Computed values

* NaBiPb2O6 in P4mm: HSE06@PBE computed minimum vertical band gap 2.086 eV
* ordered Hf0.5Zr0.5GeO4 in C2/m, at the lattice parameters of HfZrTi2O8: r2SCAN+D3(BJ) computed minimum vertical band gap 1.813 eV
* ruthenium gallium phosphide Ru2GaP in P21, -2% axial strain in the [001] direction: r2SCAN (remark: doubtful: the gap is so narrow that the bands may be crossed or inverted) computed minimum vertical band gap 0.231 eV
* BaCaTi2O6 in P4mm, -3% biaxial strain in the (001) plane: GW (G0W0@PBE) computed energy band gap 3.45 eV
* Hg-Li compound HgLi5 in P-6m2: PET-OMAD-S (machine-learned potential) bulk modulus B_0 18 GPa
* ordered GaP0.4As0.6 in R3m: r2SCAN+rVV10 computed minimum vertical band gap 1.313 eV [observed: GaP0.4As0.6 (alloy, F-43m): band gap 1.91 eV (300 K)]
* cubic LAO in Pm-3m, -1% (001) biaxial strain: PBE mean atomic volume 10.9 Å³/atom [observed: unstrained LaAlO3 (Pm-3m): volume 11.11 Å³/atom (diffraction)]
* zirconium iron germanide Zr2Fe3Ge in P63/mmc: LDA DOS within ~0.4 eV of E_F 0.829 states/eV per atom, spin polarisation of the electronic states near the Fermi level -16.49 %, maximum spin magnetic moment on a single atom 1.315 Bohr magnetons
* ordered SnS1.75Se0.25 in R3m, +1% axial strain in the [0001] direction: PBE (remark: doubtful) harmonic mean of the directional hole effective masses 1.226 m0
* ruthenium antimonide Ru3Sb in Pmmn: PBE lowest q = 0 optical phonon frequency ν_opt (minus sign if imaginary) 84.36 cm⁻¹
* ordered Sn0.25Si0.75O2 in C2/m, +2% (010) biaxial strain: rigid-ion Morse (force field) mean atomic volume 9.4 Å³/atom
* zinc aluminum oxide Zn2Al2O5 in P63/mmc, -3% (10-10) biaxial strain: PBEsol effective mass of electrons 0.31 m0
* Sn-Bi compound SnBi in I-4m2: PET-OMat-S (machine-learned potential) E_form 0.04 eV atom⁻¹
* LiAlO2 in R-3m: PBEsol+D3 mean atomic volume 9.8 Å³/atom [observed: LiAlO2 (P41212): volume 10.43 Å³/atom (345 K, diffraction)]
* mercury thiogallate in Ama2: PBEsol computed energy band gap 0.58 eV [observed: HgGa2S4 (phase not stated): band gap 2.84 eV (direct)]
* Ge2BiSbTe5 in R3m: optB88-vdW shear modulus (VRH average) 14.06 GPa, Hill-averaged Young's modulus 36.32 GPa, elastic constant C11 61.46 GPa, elastic constant C12 21.44 GPa, elastic constant C13 17.22 GPa, elastic constant C33 36.72 GPa
* ordered Sc0.5In0.5N in R-3m: LDA (remark: without LO-TO splitting) highest optical phonon frequency at Γ 594 cm⁻¹
* ReSSe in P63mc: LDA (remark: doubtful: it includes the strain energy of another functional's geometry) E_form -0.30 eV atom⁻¹
* CsH2AsO4 in P21/m, +0.5% uniaxial strain along [100]: PBE (remark: doubtful) harmonic mean of the directional hole effective masses 5.742 m0
* Ti3V2CN4 in R3m, at 3 GPa: RPBE DOS within ~0.2 eV of E_F 0.486 states/eV per atom
* MgZnO2 in Pmn21: HSE06@PBE computed energy band gap 3.52 eV [observed: Mg0.5Zn0.5O (alloy): band gap 4.5 eV (film)]
* ordered In0.5Ga0.5N in Cm, -1.5% axial strain in the [100] direction: PBE cell parameter a 12.30 Å, b-axis lattice constant 3.401 Å, lattice parameter c 5.905 Å, mass per unit volume 6.425 g/cm3, mean nearest-neighbour distance 2.018 Å, d_min(In–first shell) 2.127 Å
* VTiMoNbO8 in Cm: LDA mean Mo-site bond distance (CN = 6) 1.968 Å
* scandium gallium aluminum nitride ScGaAlN3 in I4mm: PBE computed minimum vertical band gap 0.846 eV
* MoNbSe2Te2 in P-6m2: PBEsol computed energy band gap 0.00 eV
* Si3P4 in Fd-3m: MS2 mean atomic volume 16.7 Å³/atom
* ordered CdS0.5Te0.5 in P3m1, +1% axial strain in the [11-20] direction: PET-OMAD-S+D3(BJ) (machine-learned potential) strain energy per atom 0.342 meV per atom, uniaxial stress (tension positive) 0.392 GPa
* Nb2TaCN2 in P3m1, (0001) in-plane biaxial strain of +1.5%, no out-of-plane cell relaxation: PBE DOS within ~0.2 eV of E_F 0.414 states/eV per atom
* Pb2TiSnO6 in P4/mmm: PBEsol (remark: doubtful) effective mass of electrons 0.70 m0
* hafnium titanium vanadium nitride HfTiVN3 in C2/m: PET-OMat-S (machine-learned potential) maximum zone-centre vibrational frequency of the computational cell 712.2 cm⁻¹, energy relative to the Imm2 ordering -0.054 meV per atom
* ordered In0.5Ga0.5AlO3 in R32, R32-ordered, unlike-pair fraction 100%: PBEsol mean atomic volume 9.9 Å³/atom
* AlGaNP in P3m1: r2SCAN+rVV10 mean atomic volume 15.4 Å³/atom